## Al5InGa2Sb2As6 [Pm], -2% uniaxial strain along [010]
HSEsol results
theoretical band gap: 1.29 eV

## ordered Ge₀.₁₂₅Si₀.₈₇₅ [Pmm2], +3% shear strain between [100] and [010]
GFN1-xTB (tight binding) results
remark: without LO-TO splitting
highest Γ-point phonon frequency: 442 cm^-1

## ordered Sn₀.₂Si₀.₈C [Imm2], +1% biaxial strain in the (001) plane
DFT-PBEsol results
remark: doubtful
electron band mass: 0.33 m_e

## Ti₂TaCu₃ [P3m1]
DFT-PBE results
remark: doubtful: it includes the strain energy of another functional's geometry
ΔHf: 0.16 eV per atom

## LaAlMnO₅ [P3₁]
PBE+U results
V/N: 13.9 Å^3/atom

## NiPt [R3̄m], +1.5% shear strain between [0001] and [11-20]
DFT-PBE results
electronic density of states near the Fermi level (within about 0.2 eV): 1.464 states/eV per atom
average Fermi velocity: 3.271 10⁵ m/s
spin polarization near the Fermi level: -66.62 %
max. atomic spin moment ms: 0.822 Bohr magnetons
strain energy: 0.774 meV atom⁻¹
stress in shear: 1.260 GPa
measured: unstrained Ni0.5Pt0.5 (alloy, Fm-3m): ordered moment 0.28 μB (for Ni, magnetic diffuse neutron scattering)

## zinc-blende GaN [F4̄3m]
GW (G0W0 from PBE) results
theoretical min. direct gap: 2.896 eV
measured: band gap 3.3 eV (zincblende, 0 K, direct)

## cubic NaO₃Cl
DFT-PBEsol results
unit-cell edge length a: 6.554 Å
ρ: 2.511 g/cm³
mean nearest-neighbor separation: 1.684 Å
measured: a = 6.55 Å (NaClO3 type), density 2.485 g/cm³ (cubic, single crystal, 298 K)

## In [Fm3̄m]
DFT-PBE results
electronic density of states near the Fermi level (within about 0.2 eV): 0.485 states/eV per atom
average Fermi velocity: 13.66 10⁵ m/s
Hill shear modulus: 3.06 GPa
isotropic Young's modulus in the Voigt–Reuss–Hill (VRH) scheme: 8.91 GPa
single-crystal elastic constant C11: 35.63 GPa
single-crystal elastic constant C12: 34.73 GPa
measured: In (A6, I4/mmm): shear modulus 3.68 GPa; In (tetragonal (tI2), I4/mmm): Young's modulus 10.6 GPa (298 K)

## Ag₅Cu₂Al₅ [P3m1]
TPSS results
theoretical band gap: 0.00 eV

## CsHSO₄ [P2₁/c]
LAK results
remark: doubtful: it includes the strain energy of another functional's geometry
ΔHf: -1.74 eV per atom
measured: formation enthalpy -1158.1 kJ/mol (298 K)

## HfTiTaN3 [P3m1]
DFT-PBE results
V/N: 10.6 Å^3/atom

## RuPbS₄ [Cmmm], at 2.5 GPa
DFT (LDA) results
electronic density of states near the Fermi level (within about 0.2 eV): 0.928 states/eV per atom

## α-GeTe [R3m], at 1.5 GPa
DFT (r2SCAN) results
relative volume variation: -4.167 %

## Hf₂MoTi₂N₅ [Imm2]
DFT-PBE results
electronic density of states near the Fermi level (within about 0.2 eV): 0.498 states/eV per atom

## B3N2P [Imm2]
DFT-PBE results
lowest zone-center optical phonon frequency (negative if imaginary): 369.3 cm^-1

## GeS, free-standing 2D crystal, +1.5% uniaxial strain along a shortest lattice vector
HSE06@PBE results
theoretical min. direct gap: 2.640 eV

## WVSe₂Te₂ [P6̄m2]
rev-vdW-DF2 results
electronic density of states near the Fermi level (within about 0.2 eV): 0.338 states/eV per atom
spin polarization near the Fermi level: -20.21 %
max. atomic spin moment ms: 0.798 Bohr magnetons

## ZrN [Fm-3m], on the lattice of NbN
DFT-PBEsol results
remark: doubtful
average Fermi velocity: 11.43 10⁵ m/s

## Pb₂TiSnO₆ [P4/mmm]
TPSS results
electron band mass: 0.29 m_e

## Rb₂WCl₆ [Fm3̄m]
DFT-PBE results
V/N: 29.2 Å^3/atom
measured: volume 27.42 Å³/atom (293 K, diffraction)

## In4Sb3N [P-43m]
PET-MAD-S 1.6 (machine-learned potential) results
V/N: 28.9 Å^3/atom

## InBiF₄ [Cmmm]
DFT (r2SCAN) results
remark: doubtful
hole conductivity effective mass (directional harmonic mean): 0.943 m_e

## Sb2FeGaO6 [R3], -2% biaxial strain in the (0001) plane
PET-OMat-S (machine-learned potential) results
V/N: 12.9 Å^3/atom